DFT results

AlZn3LiO8H8Br4Cl2 (P1) by HSE06 -> theoretical least direct gap 2.82 eV, theoretical band gap with spin-orbit coupling 2.66 eV
YSbO4 (P2/c) by HSE06 -> theoretical least direct gap 4.43 eV
MgO (P63/mmc) by HSE06 -> theoretical least direct gap 6.21 eV [observed: MgO (Fm-3m): band gap = 7.8 eV]
BeWN2 (R3m) by HSE06 -> theoretical least direct gap 2.04 eV, theoretical band gap with spin-orbit coupling 1.77 eV
GaSe (Fd-3m) by HSE06 -> theoretical least direct gap 3.31 eV, density 2.46 g/cm³ [observed: GaSe (hexagonal, P63/mmc): density = 5.03 g/cm³; GaSe (mixed γ-ε): smallest direct gap = 2.13 eV (single crystal, 1.5 K, at zone centre, mixed γ-ε stacking, exciton series fit)]
enargite-type Cu3PS4 by HSE06 -> theoretical least direct gap 2.37 eV
La2Se3O10 (C2/c) by HSE06 -> theoretical least direct gap 5.35 eV
HgI2 (Cmce) by HSE06+D3 -> theoretical least direct gap 2.38 eV, density 6.51 g/cm³ [observed: HgI2 (tetragonal, P42/nmc): band gap = 2.13 eV (300 K, direct); HgI2 (α, tetragonal, red, P42/nmc): density = 6.36 g/cm³ (293 K)]
BC20BrF14 (P-1) by HSE06 -> theoretical least direct gap 2.72 eV
PtSeS (F-43m) by HSE06 -> theoretical least direct gap 1.83 eV
Bi2MgSrLi5Sb (R3m) by HSE06+D3 -> theoretical least direct gap 1.45 eV, density 5.39 g/cm³, energy above competing phases 13 meV/atom
GaS (P2/m) by HSE06+D3 -> theoretical least direct gap 2.93 eV, density 3.99 g/cm³, energy above competing phases 33 meV/atom [observed: GaS (P63/mmc): smallest direct gap = 2.92 eV (modulated reflectance at room temperature); GaS (hexagonal, P63/mmc): density = 3.75 g/cm³]
Be24Mg6Se25S5 (Pm) by HSE06 -> theoretical least direct gap 2.80 eV
CsLaSeO3I2 (P21/m) by HSE06 -> theoretical least direct gap 5.07 eV, theoretical band gap with spin-orbit coupling 4.73 eV, density 4.11 g/cm³, energy above competing phases 5 meV/atom
Sn2TiSiO6 (R3m) by HSE06 -> theoretical least direct gap 2.24 eV, theoretical band gap with spin-orbit coupling 1.72 eV, density 6.08 g/cm³, energy above competing phases 312 meV/atom
CsZn2AlTe4 (Ama2) by HSEsol -> theoretical least direct gap 2.29 eV, density 4.76 g/cm³
NbRbTe2 (P63/mmc) by HSE06 -> theoretical least direct gap 1.03 eV
SnPd3O8 (Pm) by HSE06 -> theoretical least direct gap 2.54 eV
GaPO3ClF (P3) by HSE06 -> theoretical least direct gap 6.49 eV
Cd2YBaLi2NaSb4 (P21/m) by HSE06 -> theoretical least direct gap 0.71 eV
Ag2ZnGeS4 (P-42m) by HSE06 -> theoretical least direct gap 1.73 eV [observed: Ag2ZnGeS4 (tetragonal, I-42m): band gap = 2.5 eV]
AlGeO3 (P-3) by HSE06 -> theoretical least direct gap 4.61 eV, density 4.28 g/cm³, energy above competing phases 83 meV/atom
ordered Ge0.25Si0.75 (R3m) by HSE06 -> theoretical least direct gap 1.84 eV, theoretical band gap with spin-orbit coupling 1.01 eV
Si2C (P42/ncm) by HSE06 -> theoretical least direct gap 2.31 eV